Simulation summary

With HSE12s, we obtain for TaNi5 [Cmmm] (remark: without LO-TO splitting) a maximum zone-center phonon frequency (no LO-TO splitting) of 266 cm^-1.
With r2SCAN, we obtain for GaSb2BP4 [Pm] (remark: without LO-TO splitting) a maximum zone-center phonon frequency (no LO-TO splitting) of 720 cm^-1.
With MACE-MPA-0 (machine-learned potential), we obtain for rhombohedral Sb2 Ta3 [R-3m] (remark: without LO-TO splitting) a maximum zone-center phonon frequency (no LO-TO splitting) of 168 cm^-1.
Calculations on monoclinic Al1 Co1 Si1 [P2<sub>1</sub>/m] with PBEsol (remark: without LO-TO splitting) yield a maximum zone-center phonon frequency (no LO-TO splitting) of 458 cm^-1.
With r2SCAN+D4, we obtain for tetragonal Ba1 F1 P1 Sr1 [P4/nmm] (remark: without LO-TO splitting) a maximum zone-center phonon frequency (no LO-TO splitting) of 247 cm^-1.
With r2SCAN+D3(BJ), we obtain for monoclinic As1 Sb1 Te3 [Cm] (remark: without LO-TO splitting) a maximum zone-center phonon frequency (no LO-TO splitting) of 190 cm^-1.
With PET-OMat-S (machine-learned potential), we obtain for tetragonal Li1 Sr1 Zn1 [P4/nmm] (remark: without LO-TO splitting) a maximum zone-center phonon frequency (no LO-TO splitting) of 271 cm^-1.
With PET-MAD-S 1.6 (machine-learned potential), we obtain for ScIrAg6 [Fm-3m] (remark: without LO-TO splitting) a maximum zone-center phonon frequency (no LO-TO splitting) of 211 cm^-1.
With HSE06, we obtain for monoclinic Al2 As3 Ga2 Sb1 [C2] (remark: without LO-TO splitting) a maximum zone-center phonon frequency (no LO-TO splitting) of 356 cm^-1.
Calculations on rhombohedral Au1 Cl4 Li3 [R3m] with LDA (remark: without LO-TO splitting) yield a maximum zone-center phonon frequency (no LO-TO splitting) of 471 cm^-1.
With PBEsol, we obtain for monoclinic Ti1 V1 [P2<sub>1</sub>/m] (remark: without LO-TO splitting) a maximum zone-center phonon frequency (no LO-TO splitting) of 241 cm^-1.
Calculations on trigonal O2 P1 S1 Y1 [P3m1] with MACE-MPA-0+D3(BJ) (machine-learned potential) (remark: doubtful: it relaxed to a cell whose proportions differ from the given one's by over 8%; without LO-TO splitting) yield a maximum zone-center phonon frequency (no LO-TO splitting) of 779 cm^-1.
With MACE-MPA-0 (machine-learned potential), we obtain for tetragonal Ce4 Ge3 Mn4 Si1 [I4mm] (at 10 GPa) (remark: without LO-TO splitting) a maximum zone-center phonon frequency (no LO-TO splitting) of 363 cm^-1.
Experimentally, unstrained Ga2O3 (β, C2/m) has a highest zone-centre phonon of 763 cm⁻¹ (298 K, Ag(10), highest Raman-active mode). Calculations on β-Ga2O3 [C2/m] (-1% uniaxial strain along [010]) with r2SCAN (remark: without LO-TO splitting) yield a maximum zone-center phonon frequency (no LO-TO splitting) of 764 cm^-1.
With r2SCAN, we obtain for Ga2Al2AsSb3 [Cm] (on the lattice of Ga2Al2PSb3) (remark: without LO-TO splitting) a maximum zone-center phonon frequency (no LO-TO splitting) of 347 cm^-1.
Calculations on hexagonal Au2 Ta1 [P6/mmm] with PBEsol+SOC (remark: without LO-TO splitting) yield a maximum zone-center phonon frequency (no LO-TO splitting) of 182 cm^-1.
With r2SCAN, we obtain for trigonal ordered Hg<sub>0.25</sub>Zn<sub>0.75</sub>Te [P3m1] (remark: without LO-TO splitting) a maximum zone-center phonon frequency (no LO-TO splitting) of 191 cm^-1.
Calculations on rhombohedral F6 Li2 Mo1 Na1 [R-3] (+1.5% uniaxial strain parallel to [0001]) with r2SCAN (remark: without LO-TO splitting) yield a maximum zone-center phonon frequency (no LO-TO splitting) of 530 cm^-1.
Calculations on tetragonal Cu1 Ti1 Zr2 [P4/mmm] ((100)-plane biaxial strain: +3%, cell clamped out of plane) with r2SCAN (remark: without LO-TO splitting) yield a maximum zone-center phonon frequency (no LO-TO splitting) of 208 cm^-1.
Calculations on W [Pm-3n] (+0.5% uniaxial strain along [110]) with r2SCAN (remark: without LO-TO splitting) yield a maximum zone-center phonon frequency (no LO-TO splitting) of 249 cm^-1.
In experiments on Si0.5Ge0.5 (diamond-type random alloy, Fd-3m), the highest zone-centre phonon is 490 cm⁻¹ (film, 300 K, Raman scattering). Calculations on zinc-blende SiGe [F-43m] (+2.4% biaxial strain in the (110) plane, other dimensions held) with r2SCAN (remark: without LO-TO splitting) yield a maximum zone-center phonon frequency (no LO-TO splitting) of 402 cm^-1.
Experimentally, SrCuO2 (Cmcm) has a highest zone-centre phonon of 580 cm⁻¹ (single crystal, polarized far-infrared reflectivity fit). With PET-OMAD-S (machine-learned potential), we obtain for infinite-layer SrCuO<sub>2</sub> [P4/mmm] (remark: without LO-TO splitting) a maximum zone-center phonon frequency (no LO-TO splitting) of 507 cm^-1.
With r2SCAN, we obtain for orthorhombic Al6 As1 P5 [C222] (+2.4% uniaxial strain parallel to [010]) (remark: without LO-TO splitting) a maximum zone-center phonon frequency (no LO-TO splitting) of 455 cm^-1.
With r2SCAN, we obtain for orthorhombic As3 In7 N3 Sb1 [Imm2] (remark: without LO-TO splitting) a maximum zone-center phonon frequency (no LO-TO splitting) of 482 cm^-1.
With PBEsol, we obtain for orthorhombic PbBr<sub>2</sub> (at 2 GPa) (remark: without LO-TO splitting) a maximum zone-center phonon frequency (no LO-TO splitting) of 150 cm^-1.
With BEEF-vdW, we obtain for tetragonal Cd1 I4 Li2 [I-42m] (remark: doubtful: the result may have an error that comes from the set-up or the analysis; without LO-TO splitting) a maximum zone-center phonon frequency (no LO-TO splitting) of 251 cm^-1.
Calculations on PbZn4Te2Se3 [Cm] with r2SCAN (remark: without LO-TO splitting) yield a maximum zone-center phonon frequency (no LO-TO splitting) of 218 cm^-1.
Calculations on Hf3TaC [Pm-3m] with PBEsol (remark: without LO-TO splitting) yield a maximum zone-center phonon frequency (no LO-TO splitting) of 559 cm^-1.
With r2SCAN, we obtain for monoclinic Mg1 Na1 O2 Rb1 [C2/c] (at 15 GPa) (remark: without LO-TO splitting) a maximum zone-center phonon frequency (no LO-TO splitting) of 723 cm^-1.
With PET-MAD-S 1.6 (machine-learned potential), we obtain for YTlSSe [P-6m2] (-1.2% uniaxial strain along [0001]) (remark: without LO-TO splitting) a maximum zone-center phonon frequency (no LO-TO splitting) of 276 cm^-1.
Calculations on hexagonal Hf5 S6 Ti1 [P-62m] (biaxially strained by -1% in the (0001) plane) with r2SCAN (remark: without LO-TO splitting) yield a maximum zone-center phonon frequency (no LO-TO splitting) of 366 cm^-1.
With r2SCAN, we obtain for rhombohedral Cs1 F6 P1 Rb2 [R3] (remark: without LO-TO splitting) a maximum zone-center phonon frequency (no LO-TO splitting) of 681 cm^-1.